Calculated properties

Within GGA-PBEsol, BiCd₂Ag₃O₆ (#12) ((010)-plane biaxial strain: -1%) is found to have a density of states within about 0.4 eV of the Fermi level of 0.239 states/eV per atom, an energy relative to the unstrained cell of 1.986 meV/atom and a mean in-plane stress, positive in tension of -2.063 GPa. CuPdNi2Ge2 (P4mm) was studied in MACE-MPA-0 (machine-learned potential), where its formation energy equals -0.26 eV/atom. LiNO₃ (#155) was studied in HSE, where its calculated smallest direct gap equals 5.388 eV. Rb4ClBr3 (Pm-3m) (+2.4% uniaxial strain along [110], other dimensions held) was studied in GGA-PBEsol (remark: without LO-TO splitting), where its highest zone-center phonon frequency equals 96 cm-1. Within rev-vdW-DF2, SiTe (#36) is found to have a volume of 28.4 Å³/atom. Within PBEsol+D3, In₂AgNaS₄ (#82) is found to have a formation energy of -0.74 eV/atom. Within mTASK, MgTe (#136) is found to have a calculated band gap of 5.15 eV. Experiment gives MgTe (phase not stated) a band gap of 3.49 eV. Within GGA-PBEsol, MgCd2Zn5Te8 (P3m1) is found to have an elastic constant C33 of 87.80 GPa, an elastic constant C44 of 14.33 GPa, a Poisson's ratio (Hill average) of 0.324, a longitudinal speed of sound in a polycrystal of 3.537 km/s, a transverse speed of sound in a polycrystal of 1.807 km/s and an elastic Debye temperature of 193.8 K. PbCsCO₃F (#187) was studied in r²SCAN, where its lattice constant a equals 5.415 Å, its lattice constant c equals 4.983 Å, its density equals 5.500 g/cm³ and its mean distance to the nearest neighbour equals 1.891 Å. Experiment gives it a = 5.389, c = 5.107 Å. Within rev-vdW-DF2, NiPdGe (#129) (ε_[001] = +1%, uniaxial) is found to have a calculated band gap of 0.00 eV. PtRu3 (Pm-3m) (on the lattice of PtCu3) was studied in r²SCAN, where its electron-phonon coupling constant λ equals 0.447 and its electrons' mean free path at 300 K equals 8.531 nm. RhV (#10) was studied in HISS, where its bulk modulus equals 271 GPa. Within PBE0-1/3, SrCO₃ (#160) (ε_[0001] = -1.5%, uniaxial) is found to have a calculated smallest direct gap of 8.170 eV, an energy relative to the unstrained cell of 0.650 meV/atom and a uniaxial stress, positive in tension of -0.690 GPa. Within OFR2, AlWMoTi₃ (#139) is found to have a calculated band gap of 0.00 eV. Within PET-OMat-S (machine-learned potential), Ga₂InP₂As (#119) (under 1.5 GPa) is found to have a volume of 23.1 Å³/atom. Lu2Pt2Ga (C2/m) was studied in HSE, where its volume equals 19.9 Å³/atom. Within r²SCAN, Co₆Ti₄ScLu (#139) (under 5 GPa) is found to have a lattice constant a of 4.254 Å, a lattice constant c of 18.41 Å, a density of 7.625 g/cm³, a mean distance to the nearest neighbour of 2.566 Å, a shortest distance from Co to its first shell of neighbours of 2.506 Å and a longest distance from Co to its first shell of neighbours of 3.008 Å. Within rVV10, ordered In₀.₆Al₀.₄P (#119) ((001)-plane biaxial strain: -1%) is found to have a calculated band gap of 1.01 eV. Experimentally, In0.6Al0.4P (alloy, P63mc) has a band gap of 2.23 eV (nanostructure, 300 K, photoluminescence). Cr₇Mo (#139) was studied in DFT-LDA, where its density of states within about 0.2 eV of the Fermi level equals 0.769 states/eV per atom. Within HSE, Sn₄Ni₂Pd (#166) (under 16 GPa) is found to have a volume of 17.0 Å³/atom. Mg4SeTe3 (I-42m) (+1.6% biaxial strain in the (001) plane) was studied in HSE, where its calculated smallest direct gap equals 2.986 eV. Ag2ZnGeTe4 (I-4) was studied in HSE, where its calculated band gap equals 0.92 eV. Within PBEsol+DMFT, Tl2MnCl5Br (I4mm) is found to have a largest lasting moment of a d shell in the paramagnet of 3.239 μB and a largest instantaneous moment of a d shell of 3.450 μB. Within DFT-LDA, MoAs (#63) is found to have a density of states within about 0.2 eV of the Fermi level of 0.901 states/eV per atom and a mean Fermi velocity of 4.048 10⁵ m/s. Hg₃Cd₃Se₂Te₄ (#8) (ε_[010] = +2.4%, uniaxial) was studied in r²SCAN (remark: without LO-TO splitting), where its highest zone-center phonon frequency equals 172 cm-1. Sn3Zn2SeSTe3 (Cm) was studied in WC (remark: doubtful: it includes the strain energy of another functional's geometry), where its formation energy equals -0.28 eV/atom. Hg3CdS2Se2 (Cmm2) was studied in PET-OMAD-S (machine-learned potential), where its formation energy equals -0.29 eV/atom. Within DFT-LDA, γ-TeO₂ (remark: doubtful: it relaxed to a cell whose proportions differ from the given one's by over 8%) is found to have a calculated band gap of 2.88 eV. As measured, TeO2 (amorphous) has an optical gap of 3.37 eV. Within r2SCAN-L, L10 PtV ((001)-plane biaxial strain: -1%) is found to have a volume of 14.1 Å³/atom. Experimentally, unstrained PtV (P4/mmm) has a volume of 14.08 Å³/atom (diffraction). Within HSE12s, Ta2V3Fe (R-3m) is found to have a calculated band gap of 0.00 eV. ordered Ga₀.₄Al₀.₆P (#119) was studied in PET-OMat-S+D3(BJ) (machine-learned potential), where its formation energy equals -0.51 eV/atom. TaZrN (#129) was studied in DFT-LDA, where its volume equals 13.8 Å³/atom.